When PbZrBa₂O₆ (I4/m) is calculated with HSE06, the theoretical band-gap energy is 3.70 eV.

We ran HLE16 on BeKAs (P6̄m2) and found that its electron effective mass is 0.62 m₀.

We ran PBEsol on TaIrZn (Imm2) (remark: without LO-TO splitting) and found that its highest optical phonon frequency at Γ is 229 cm^-1.

When FrBe2BO3F2 (R32) (+2% biaxial strain in the (0001) plane) is calculated with PET-MAD-S 1.6+D3(BJ) (machine-learned potential), the cell volume per atom is 14.3 Å³ per atom.

When manganese metasilicate (R3̄) ((0001) in-plane biaxial strain of +1.6%) is calculated with PBEsol+DMFT, the largest paramagnetic-state d-shell local moment at long times is 4.852 Bohr magnetons and the maximum instantaneous local moment of a d shell is 4.867 Bohr magnetons.

We ran HSE06 on MoHfSi (P6̄2m) and found that its cell volume per atom is 16.4 Å³ per atom.

We ran B1WC on cristobalite-type aluminium phosphate (I4̄) ((001) in-plane biaxial strain of -3%) and found that its theoretical minimum vertical band gap is 7.638 eV, its E_strain is 3.971 meV atom⁻¹ and its direction-averaged in-plane stress σip (positive for tension) is -1.023 GPa.

When MoZrSe₃Te (P3m1) ((0001) biaxial strain, ε∥ = +1%, ε⊥ = 0) is calculated with HSE06, the near-Fermi-level density of states (DOS, window half-width ≈ 0.2 eV) is 0.183 states/eV per atom.

When Bi₄As₂Se₃S (Cm) is calculated with HSE06, the theoretical band-gap energy is 0.58 eV.

We ran r2SCAN on BaHfP2O8 (P-3m1) (+1.5% biaxial strain in the (0001) plane) and found that its lowest ω_opt(Γ) (< 0 if imaginary) is 38.47 cm^-1, its average ε∞ is 2.850, its orientationally averaged refractive index in the long-wavelength limit is 1.688 and its birefringence Δn (ne − no) is -0.015.

When TiHfZnMgN₄ (P2/m) ((001) biaxial strain, ε∥ = +2.4%, ε⊥ = 0) is calculated with HSE06, the theoretical minimum vertical band gap is 1.843 eV.

We ran r2SCAN on PdAuIn2 (P4/mmm) (at 5 GPa) and found that its lowest ω_opt(Γ) (< 0 if imaginary) is 63.23 cm^-1.

When SnCe₃O₈ (Pm3̄m) is calculated with r2SCAN+rVV10, the cell volume per atom is 12.8 Å³ per atom.

When Ta₄CN₃ (Cmm2) is calculated with r2SCAN, the cell volume per atom is 10.9 Å³ per atom.

We ran r2SCAN on CuPt₂Nb (Pmmm) (keeping the WPt₂Cu lattice) and found that its near-Fermi-level density of states (DOS, window half-width ≈ 0.2 eV) is 0.495 states/eV per atom and its average Fermi velocity is 6.079 10⁵ m/s.

We ran HSE06 on Bi₂Sc₃S (Immm) and found that its formation energy is -1.16 eV per atom.

We ran r2SCAN on Al₅N₄Sb (R3m) and found that its density is 3.847 g/cm³, its average nearest-neighbour interatomic distance is 1.976 angstrom, its cell parameter a is 3.090 angstrom, its unit-cell parameter c is 48.98 angstrom and its average distance from the N site to its 4 nearest neighbors is 1.892 angstrom.

We ran r2SCAN0 on galena (lead(II) sulfide) (Fm3̄m) ((111) in-plane biaxial strain of -1%) and found that its cell volume per atom is 26.2 Å³ per atom. As measured, unstrained PbS (Fm-3m) has a volume of 25.98 Å³/atom (200 K, diffraction).

When CoZrSi₂ (R3̄m) is calculated with MS2, the near-Fermi-level density of states (DOS, window half-width ≈ 0.2 eV) is 0.525 states/eV per atom and the average Fermi velocity is 4.417 10⁵ m/s.

We ran SCAN+rVV10 on Tl2CdZnF6 (P4/mmm) (at 6 GPa) and found that its cell volume per atom is 14.5 Å³ per atom.

When Ga₂CuLiSe₂S₂ (C2) is calculated with SevenNet-0 (machine-learned potential), the cell volume per atom is 21.3 Å³ per atom.

When AgHf₅ (P4/mmm) is calculated with r2SCAN, the near-Fermi-level density of states (DOS, window half-width ≈ 0.2 eV) is 0.971 states/eV per atom.

We ran HSE06+D3(BJ) on 1T-TaS2 (P-3m1) and found that its cell volume per atom is 18.0 Å³ per atom. Experimentally, TaS2 (Fmm2) has a volume of 35.06 Å³/atom (diffraction).

We ran PET-MAD-S 1.6 (machine-learned potential) on AlInSiS (Cc) and found that its cell volume per atom is 24.2 Å³ per atom.